Simulation summary

When Ba2PbO4 (I4/mmm) is measured, the band gap is 1.7 eV (tetragonal, powder). With HSE06@PBE, we obtain for Ruddlesden-Popper barium orthoplumbate (space group I4/mmm, no. 139) a calculated band gap Eg of 2.2 eV.